First-principles data

IrO2 (space group P42/mnm) was studied in MACE-MPA-0 (machine-learned potential), where its atomic volume equals 11.1 Å3/atom. In the lab, it shows a volume of 10.68 Å³/atom (diffraction).
trigonal Hf₄Nb intermetallic (space group #164) (at 0.5 GPa) was studied in LDA, where its volume change equals -0.392 %.
Within r2SCAN, NiV2O6 (space group P-1) is found to have a net magnetization of 0.22 Bohr magnetons per atom.
orthorhombic InB₇N₈ (space group #38) (at 2 GPa) was studied in rev-vdW-DF2, where its calculated band-gap energy equals 0.96 eV.
Ti3MoSi2C6 (space group C2) (-2% biaxial strain in the (001) plane) was studied in r2SCAN, where its density of states N(E) averaged over approximately EF ± 0.4 eV equals 0.413 states/eV per atom, its strain energy equals 6.639 meV atom⁻¹ and its average in-plane stress (tensile positive) equals -4.397 GPa.
Within PBE+D3(BJ), TiS2 (space group P-3m1) is found to have a density of states N(E) averaged over approximately EF ± 0.2 eV of 0.181 states/eV per atom, an average Fermi velocity of 3.364 10⁵ m/s, a GH of 35.96 GPa, a Young's modulus (Voigt–Reuss–Hill average) of 85.77 GPa, a single-crystal elastic constant C11 of 147.6 GPa and a single-crystal elastic constant C12 of 28.51 GPa.
monoclinic Hf₄Se₇Te (space group #6) (+3% (001) biaxial strain, out-of-plane dimension fixed) was studied in PBE+D3(BJ), where its mean nearest-neighbour (NN) spacing equals 2.702 Å, its minimum distance from Se to its nearest neighbors equals 2.668 Å and its longest Se–X distance (X = first-shell neighbor) equals 2.699 Å.
orthorhombic zirconium nickel silicide (ZrNi₇Si₈) (space group #38) (at the lattice parameters of ZrTi₇Si₈) was studied in PBEsol, where its mean nearest-neighbour (NN) spacing equals 2.357 Å and its average distance from the Ni site to the atoms in its nearest-neighbour shell equals 2.750 Å.
triclinic VRb₂I₆O₁₈ (space group #2) was studied in r2SCAN, where its net magnetization equals 0.04 Bohr magnetons per atom.
Within PBEsol, monoclinic lanthanum yttrium oxide (La₄Y₂O₉) (space group #12) (at 10 GPa) (remark: doubtful) is found to have a hole eff. mass (directional harmonic avg.) of 1.547 mₑ.
Within PBEsol, orthorhombic strontium hafnate (space group #38) (remark: doubtful) is found to have an atomic volume of 13.7 Å3/atom.
anti-Ruddlesden-Popper Ca₄Sb₂O (biaxial ε∥ = -1%, (001) plane) was studied in PBE+D4 (remark: without LO-TO splitting), where its highest-frequency Γ mode without LO–TO splitting equals 359 cm-1.
Within PBE, a free-standing 2D crystal of rhenium ditelluride is found to have a WF of 3.74 eV.
rhombohedral AlIn₃P₂Sb₂ (space group #160) (+1% uniaxial deformation along [112̄0], cell otherwise fixed) was studied in PBE, where its strain energy equals 0.657 meV atom⁻¹ and its applied uniaxial stress (σ > 0 for tension) equals 0.743 GPa.
Within RPBE, orthorhombic IrRh intermetallic (space group #25) is found to have a density of states N(E) averaged over approximately EF ± 0.4 eV of 1.207 states/eV per atom and an E − E(Pmmm ordering) of -8.464 meV atom⁻¹.
Within vdW-DF, AgLiTa2O6 (space group Cmmm) (at 4 GPa) is found to have a hole eff. mass (directional harmonic avg.) of 0.881 mₑ.
Within PBEsol, rhombohedral TiMg₂GeO₆ (space group #146) (biaxial ε∥ = +0.5%, (0001) plane) is found to have an atomic volume of 10.1 Å3/atom.
Within PBE, A15 vanadium-gallium is found to have a ρ of 6.738 g/cm^3, a mean nearest-neighbour (NN) spacing of 2.464 Å, a unit-cell edge length a of 4.787 Å and a V-site bond length averaged over the 14 nearest neighbours of 2.782 Å. Experimentally, it has a density of 6.6 g/cm³ (A15 (Cr3Si type)) and a = 4.818 Å.
Within PBE0@PBE, orthorhombic silver gold oxide (AgAuO) (space group #67) (uniaxial strain ε = +2.4% along [100]) is found to have a calculated band-gap energy of 2.30 eV.
trigonal silicon carbide (space group #156) (biaxial ε∥ = -1.5%, (0001) plane) was studied in PET-OMat-S (machine-learned potential), where its strain energy equals 8.817 meV atom⁻¹ and its average in-plane stress (tensile positive) equals -9.257 GPa.
tetragonal barium zirconium titanium oxide (Ba₂ZrTiO₆) (space group #123) was studied in PBEsol, where its calculated band-gap energy equals 2.19 eV. When Ba2ZrTiO6 (alloy, Pm-3m) is measured, the band gap is 3.3 eV (diffuse reflectance).
monoclinic magnesium yttrium vanadium oxide (Mg₂YVO₆) (space group #9) (at the lattice parameters of Mg₂InVO₆) was studied in PBEsol0, where its calculated band-gap energy equals 4.34 eV. In experiments on unstrained Mg2YVO6 (double perovskite), the optical gap is 2.9 eV.
trigonal RhCo intermetallic (space group #156) was studied in rSCAN (remark: doubtful: it includes the strain energy of another functional's geometry), where its E_f equals 0.06 eV atom⁻¹.
Within PET-OMat-S (machine-learned potential), monoclinic lead cadmium tin telluride (PbCdSnTe₃) (space group #8) is found to have a bulk modulus K of 22 GPa.
monoclinic lanthanum tantalate was studied in r2SCAN (remark: doubtful), where its conduction-band effective mass equals 0.98 mₑ.
Within PBEsol+D3(BJ), trigonal SnSi₇C₈ (space group #156) (biaxial ε∥ = +2.4%, (0001) plane) is found to have a conduction-band effective mass of 0.37 mₑ.
Within MACE-MPA-0 (machine-learned potential), hexagonal Pt₃Pd₃GeSi₂ (space group #174) is found to have a bulk modulus K of 184 GPa.
Within PBE, rhombohedral Ag₃AsSe₃ (space group #161) (biaxial ε∥ = -1%, (0001) plane) is found to have a strain along the (0001) plane normal of 2.044 %.
Within PET-MAD-S 1.6 (machine-learned potential), hexagonal BaFe₂Al₉ intermetallic (space group #191) (biaxial ε∥ = -1.5%, (0001) plane) is found to have an atomic volume of 17.7 Å3/atom.
Within PET-OMAD-S (machine-learned potential), W2MoO9 (space group Cmmm) (+1.2% uniaxial strain along [010]) is found to have an atomic volume of 15.1 Å3/atom.
Within PET-OMat-S (machine-learned potential), trigonal Hf₂ZrC₂Si (space group #156) (biaxial ε∥ = -3.6%, (0001) plane) is found to have a strain energy of 45.06 meV atom⁻¹ and an average in-plane stress (tensile positive) of -14.00 GPa.
Within HSE06@PBE, ZrSiO4 (space group P4/nbm) (+4.5% shear strain between [100] and [001]) is found to have a calculated band-gap energy of 5.48 eV. As measured, unstrained ZrSiO4 (amorphous) has a band gap of 6.0 eV.